Simulation summary

1. copper chromium fluoride (CuCrF6) in P-1: r²SCAN+U V/N 11.7 Å3/atom
2. iron rhodium arsenide (FeRhAs6) in C2/m: r2SCAN V/N 18.5 Å3/atom
3. Tb(CH3ON)2(HCO2)3 in C2: r2SCAN V/N 9.9 Å3/atom [experiment: volume 10.11 Å³/atom (293 K, diffraction)]
4. scandium palladium silicide (Sc2PdSi2) in C2/m: r2SCAN V/N 17.3 Å3/atom
5. LiO8 in R-3m: r2SCAN V/N 12.1 Å3/atom
6. MnNiCu2 intermetallic in P4/mmm: r2SCAN V/N 11.9 Å3/atom
7. SrAu3Sn in I4mm: r2SCAN V/N 24.4 Å3/atom
8. MgCoO(PO4) in P-1: r²SCAN+U V/N 10.9 Å3/atom
9. barium strontium calcium bromide (BaSrCaBr6) in P-31c: r²SCAN+rVV10 V/N 37.6 Å3/atom
10. Ca4PtAg3 intermetallic in Pm: r2SCAN V/N 25.5 Å3/atom
11. AgZn2Al6 intermetallic in C2/c: r2SCAN V/N 16.3 Å3/atom
12. Zn4O9P2 in P21: r2SCAN V/N 11.1 Å3/atom
13. Sr3PdAg2 intermetallic in Pnma: r2SCAN V/N 31.0 Å3/atom
14. Na3Ca2PdO6 in C2/m: r2SCAN V/N 12.5 Å3/atom
15. SnPbTeO6 in P-31c: r2SCAN V/N 14.8 Å3/atom
16. Li2HfPd2 in I4/mmm: r2SCAN V/N 16.2 Å3/atom